Computed values

Within r2SCAN meta-GGA, Cs<sub>2</sub>PdSb<sub>2</sub> (Cmcm, orthorhombic) is found to have a formation energy of -0.63 eV/atom. A neutral vacancy on the Sn sublattice (V<sub>Sn</sub>) in SnTe<sub>4</sub>Zr (Imma, orthorhombic) (24-atom cell) was studied in DFT (PBEsol), where its density of states within about 0.4 eV of the Fermi level equals 0.591 states/eV per atom. Neutral P on the Ga site (P<sub>Ga</sub>) (site 2 of 6) in As<sub>2</sub>Ga<sub>3</sub>P (P3m1, trigonal) (36-atom cell) was studied in DFT (PBEsol) (remark: doubtful), where its net spin moment of the cell equals 0.120 μB and its largest spin moment on one atom equals 0.014 μB. A neutral vacancy on the Mg sublattice (V<sub>Mg</sub>) in antifluorite dimagnesium silicide (48-atom cell, Si-rich) was studied in r2SCAN meta-GGA (remark: doubtful), where its formation energy equals 1.70 eV. A neutral Si-on-Ge antisite in CaIr2SiGe (I4mm) (25-atom cell, from the pure elements) was studied in vdW-DF-cx (remark: doubtful: it includes the strain energy of another functional's geometry), where its formation energy equals -0.73 eV. Within DFT (PBEsol), the (110) facet of Mo<sub>2</sub>NbW (F-43m, cubic) (4.5 Å film) is found to have a work function of 4.45 eV. The (010) facet of Ge<sub>2</sub>PdSr<sub>2</sub> (C2/m, monoclinic) (8.8 Å film) was studied in HSE06 hybrid DFT (remark: doubtful: it includes the strain energy of another functional's geometry), where its surface energy equals 0.78 J/m2. Within DFT (PBEsol), Li substituting for Au in YAuSi (P31m) (1 in 9) is found to have a substitution energy of 0.40 eV. Within r2SCAN meta-GGA, a neutral vacancy on the Fr sublattice (V<sub>Fr</sub>) in Br<sub>6</sub>Fr<sub>2</sub>Pd (Fm-3m, cubic) (36-atom cell) is found to have a theoretical widest gap near the Fermi level of 0.953 eV and a theoretical gap between filled and empty levels of 0.000 eV. A neutral O interstitial in Ag2Sn3GeTe6 (P-1) (36-atom cell) was studied in HSE06 hybrid DFT, where its density of states within about 0.4 eV of the Fermi level equals 0.287 states/eV per atom. In the lab, Ga2AlN3 (alloy, P63mc) shows a band gap of 4.09 eV (film, photoluminescence peak). Within SG4, Ga2AlN3 (Pm) is found to have a theoretical widest gap near the Fermi level of 2.315 eV and a theoretical gap between filled and empty levels of 2.315 eV. Au<sub>2</sub>In<sub>3</sub>P<sub>4</sub>Sb (Cm, monoclinic) was studied in MACE-MPA-0 (machine-learned potential) (remark: doubtful: the cell and its end members may not have kept one structure), where its energy of mixing from In3Au2Sb5 and In3Au2P5 in the C2/m structure equals 5.526 meV/atom. AgGa<sub>2</sub>La (Cmcm, orthorhombic) was studied in r2SCAN meta-GGA, where its density of states within about 0.4 eV of the Fermi level equals 0.385 states/eV per atom, its shear modulus (Hill average) equals 39.99 GPa, its Young's modulus (Hill average) equals 100.9 GPa, its Poisson's ratio (Hill average) equals 0.262, its longitudinal speed of sound in a polycrystal equals 4.070 km/s and its transverse speed of sound in a polycrystal equals 2.311 km/s. Within DFT (PBEsol), Cd<sub>4</sub>S<sub>4</sub>SeSn (R3m, rhombohedral) (remark: without LO-TO splitting) is found to have a highest zone-center phonon of 254 cm-1. The (10-10) facet of Bi<sub>2</sub>Li<sub>4</sub>Sr (R-3m, rhombohedral) (6.9 Å film) was studied in HSE06 hybrid DFT, where its work function equals 3.23 eV. Within r2SCAN meta-GGA, the (100) surface of Sr2CaZn9 (C2/m) (9.0 Å film) is found to have a theoretical band gap of 0.00 eV.